{"formula": "wurtzite aluminum nitride", "case": "(10-10) facet, t_film = 8.1 Å", "xc": "SCAN", "electron affinity [eV]": 2.90, "observed": "AlN (P63mc): electron affinity = 1.9 eV"}
{"formula": "orthorhombic yttrium orthoaluminate", "case": "(100) facet, t_film = 5.3 Å", "xc": "GGA-PBEsol", "electron affinity [eV]": 2.52}
{"formula": "ordered Hf0.5Zr0.5NCl", "sg": "R3m", "case": "2D slab, 1 ML", "xc": "r²SCAN+rVV10", "electron affinity [eV]": 4.56}
{"formula": "SeTeW", "sg": "Imm2", "case": "2D slab, 1 ML", "xc": "r²SCAN+rVV10", "electron affinity [eV]": 3.70}
{"formula": "rock-salt PbSe", "sg": "Fm-3m", "case": "(001) surface, 9.3 Å film", "xc": "HSE", "electron affinity [eV]": 3.51, "observed": "PbSe (Fm-3m): electron affinity = 4.2 eV"}
{"formula": "ordered Cd0.5Zn0.5Te", "sg": "P3m1", "case": "(11-20) facet, t_film = 4.4 Å", "xc": "GGA-PBEsol", "electron affinity [eV]": 3.12}
{"formula": "4H-germanium", "case": "(0001) facet, d_slab = 13.1 Å, hydrogen termination", "xc": "r²SCAN", "electron affinity [eV]": 3.98}
{"formula": "α-germanium monoselenide", "sg": "Pnma", "case": "2D slab, 2 monolayers", "xc": "PBE0@PBE", "electron affinity [eV]": 3.12, "observed": "GeSe (Pnma): electron affinity = 4.27 eV (ionisation energy less the band gap)"}
{"formula": "delafossite AgAlO2", "sg": "R-3m", "case": "(11-20) surface, 8.7 Å film", "xc": "GGA-PBEsol", "electron affinity [eV]": 3.98}
{"formula": "hafnium orthosilicate", "sg": "Cmmm", "case": "(010) facet, t_film = 13.0 Å", "xc": "HSE06@PBE", "electron affinity [eV]": 5.06}
{"formula": "corundum-type indium(III) oxide", "sg": "R-3c", "case": "(0001) facet, t_film = 9.8 Å", "xc": "PBE+D3", "electron affinity [eV]": 5.07, "observed": "In2O3 (Ia-3): electron affinity = 4.5 eV"}
{"formula": "Ba2K5Sb3", "case": "(100) thin film, film thickness ~9 Å, plane indexed on the ordered lattice, Na replacing the outermost K atoms", "xc": "r²SCAN", "electron affinity [eV]": 2.64}
{"formula": "lead tetrafluoride", "sg": "I4/mmm", "case": "2D slab, 2 monolayers", "xc": "DFT-LDA", "electron affinity [eV]": 8.83}
{"formula": "ordered KPbP0.5Sb0.5", "sg": "P3m1", "case": "(11-20) facet, t_film = 8.9 Å", "xc": "DFT-LDA", "electron affinity [eV]": 3.45}
{"formula": "ordered GeS0.25Se0.25Te0.5", "sg": "Cm", "case": "(010) facet, t_film = 8.0 Å", "xc": "GGA-PBE", "electron affinity [eV]": 3.97}
{"formula": "germanium phosphide", "sg": "C2/m", "case": "2D slab, 2 monolayers", "xc": "r²SCAN+rVV10", "remark": "doubtful: the k-mesh, or the interpolation on it, may be too coarse", "electron affinity [eV]": 4.37}